When ordered ZrNbTa2Si0.5Ge1.5 in I4mm (+1.6% [001] uniaxial strain, lateral dimensions fixed) is calculated with r²SCAN, the average nearest-neighbor distance is 2.732 angstrom, the distance from germanium to the closest atom in its first coordination shell is 2.747 angstrom and the longest Ge bond length in the first coordination shell is 2.814 angstrom.

When Zn4AgSc in P6_3mc is calculated with GGA-PBEsol, the cell volume per atom is 15.4 Å^3/atom.

We ran r²SCAN on GeSc2Te4 in R-3m and found that its density of states within about 0.2 eV of the Fermi energy is 0.740 states/eV per atom.

When Ag5Co in P4/mmm is calculated with GGA-PBEsol, the cell volume per atom is 15.6 Å^3/atom.

When Mg4LaIn3 in P4/mmm is calculated with r²SCAN, the cell volume per atom is 26.3 Å^3/atom.

We ran r²SCAN on TiRbBr3 in P6_3/mmc (-0.8% isotropic strain within the (11-20) plane) (remark: doubtful: the k-mesh, or the interpolation on it, may be too coarse) and found that its magnetic moment is 0.28 μB per atom.

When W2TaHfC4 in C2/m is calculated with PET-OMat-S (machine-learned potential), the cell volume per atom is 11.1 Å^3/atom.

We ran HSE12s on Ga2PdF8 in C2/m (remark: doubtful: a missing or small moment may come from starting with too little spin, or none) and found that its calculated minimum direct energy gap is 3.612 eV.

We ran HSE on MgHg3S4 in R3m (+2.4% biaxial strain in the (0001) plane) and found that its cell volume per atom is 25.9 Å^3/atom.

When bismuth phosphide in C2/m (at 0.5 GPa) is calculated with r²SCAN, the cell volume per atom is 29.4 Å^3/atom.

When SnFeMn2 in P4/mmm is calculated with rMS-RPBEl, the magnetic moment is 2.07 μB per atom. As measured, SnFeMn2 (alloy, P63/mmc) has a saturation moment per atom of 1.045 μB (5 K, neutron powder diffraction).

We ran DFT-LDA on SnInCa in P6_3/mmc (remark: doubtful) and found that its density of states within about 0.2 eV of the Fermi energy is 0.360 states/eV per atom.

We ran GGA-PBEsol on ilmenite nickel titanate in R-3 and found that its largest local magnetic moment (spin contribution) is 1.450 μB. In experiments on NiTiO3 (R-3), the ordered moment is 2.3 μB (for Ni, neutron diffraction).

We ran DFT-LDA on ordered In0.75Ga0.25P0.5As0.5 in Amm2 (remark: doubtful: it includes the strain energy of another functional's geometry) and found that its ΔEf is -0.22 eV per atom.

When ZrBi2Ag2O4Se2 in I4/mmm (+1.5% biaxial strain in (001), no Poisson relaxation) is calculated with GGA-PBEsol (remark: doubtful), the k (589 nm) is 0.923.

We ran GGA-PBEsol on PdMoTiSi3 in Amm2 and found that its density of states within about 0.2 eV of the Fermi energy is 0.629 states/eV per atom.

We ran GW (G0W0 from r²SCAN) on TaCrSr2O6 in P4/mcc (remark: not the ground state) and found that its strong-absorption edge at α = 10 × 10⁴ cm⁻¹ is 4.336 eV, its optical reflectivity at a wavelength of 589 nm is 13.66 %, its refractive index n (λ = 589 nm) is 2.172, its k (589 nm) is 0.000, its refractive index n (λ = 193 nm) is 2.718 and its k (193 nm) is 0.765.

We ran PET-OMat-S (machine-learned potential) on In2Cu9Ge in I4/mmm (I4/mmm atomic arrangement with 67% mixed pairs) and found that its bulk modulus B0 is 111 GPa.

We ran GGA-PBEsol on MgSr5Ba3 in Imm2 (-0.75% isotropic strain within the (010) plane) and found that its cell volume per atom is 49.2 Å^3/atom.

When MgLi2SiS4 in I-4 (+1% isotropic strain within the (001) plane) is calculated with GGA-PBEsol, the CBM effective mass is 0.50 m₀.

We ran SCAN on TiBr2I2 in Cmmm (+1.8% [001]/[100] shear strain) (remark: doubtful) and found that its CBM effective mass is 0.62 m₀.

When Cs3SbF6 in R3 is calculated with r²SCAN, the CBM effective mass is 1.30 m₀.

When Zn2MgCl6 in C2/m (-2.25% biaxial strain in (001), no Poisson relaxation) is calculated with rVV10, the CBM effective mass is 0.40 m₀.

When FeAcO6Cl in P312 is calculated with GGA-PBEsol, the cell volume per atom is 12.7 Å^3/atom.